DFT (r2SCAN) gives VLiS3 (Cm) a static relative permittivity of 8.6.
MACE-MPA-0 (machine-learned potential) predicts that InPdPtSc (F-43m) (remark: without LO-TO splitting) has a highest Γ-point phonon frequency of 186 1/cm.
r2SCAN+rVV10 predicts that Mn2Fr2BrCl5 (Amm2) (remark: not the ground state) has a V/N of 29.3 A^3/atom.
DFT-PBEsol gives Al3InPSb3 (R3m) a wavenumber of the lowest-lying optical phonon at the Brillouin zone centre (negative if imaginary) of 38.83 1/cm.
SOGGA predicts that InCuAgY (Imm2) has a V/N of 18.8 A^3/atom.
hybrid DFT (HSE06) predicts that Pb2Pd (I4/mcm) has a theoretical E_gap of 0.00 eV. Measurements on it find a band gap of 0 eV (C16, a metal, no gap).
PET-OMat-S (machine-learned potential) gives CuPt4 (I4/mmm) a heat of formation of -0.06 eV per atom.
MACE-MPA-0 (machine-learned potential) gives SnCdLi2Br6 (R3) (remark: without LO-TO splitting) a highest Γ-point phonon frequency of 216 1/cm.
DFT-PBEsol predicts that Co8Cr (I4/mmm) (remark: doubtful) has a stiffness matrix element C13 of 182.9 GPa, a stiffness matrix element C33 of 327.8 GPa, a stiffness matrix element C44 of 185.6 GPa, a largest atomic spin magnetic moment of 1.616 μ_B, a polycrystalline Poisson's ratio ν (Hill average) of 0.266 and a polycrystalline longitudinal elastic wave velocity vl of 6.535 km s⁻¹.
vdW-DF-C09 gives TlRbTe (R3m) a heat of formation of -0.68 eV per atom.
rVV10 predicts that tin monoxide (Pmn2_1) (+3.6% shear strain between [100] and [001]) has a theoretical E_gap of 1.40 eV. In experiments on unstrained SnO (P4/nmm), the band gap is 0.7 eV.
MACE-MPA-0 (machine-learned potential) gives La2SmO4Br (P4/mmm) a heat of formation of -3.39 eV per atom.
PET-MAD-S 1.6 (machine-learned potential) predicts that In5GaP6 (P-4m2) has a bulk modulus of 66 GPa.
PBE0+SOC predicts that CsPbO6I (P312) (remark: without LO-TO splitting) has a highest Γ-point phonon frequency of 702 1/cm.
hybrid DFT (HSE06) predicts that Ru2LaB2 (Fddd) has an average DOS within approximately ±0.2 eV of the Fermi level of 0.274 states/eV per atom, a GH of 63.87 GPa, a VRH-averaged elastic modulus E of 171.8 GPa, a polycrystalline Poisson's ratio ν (Hill average) of 0.345, a polycrystalline longitudinal elastic wave velocity vl of 5.771 km s⁻¹ and a transverse wave speed cT in a polycrystalline solid of 2.810 km s⁻¹.
TM gives rocksaline MoMgN2 (at 12 GPa) a V/N of 9.2 A^3/atom. When MoMgN2 (P63/mmc) at ambient pressure is measured, the volume is 9.68 Å³/atom (298 K, diffraction).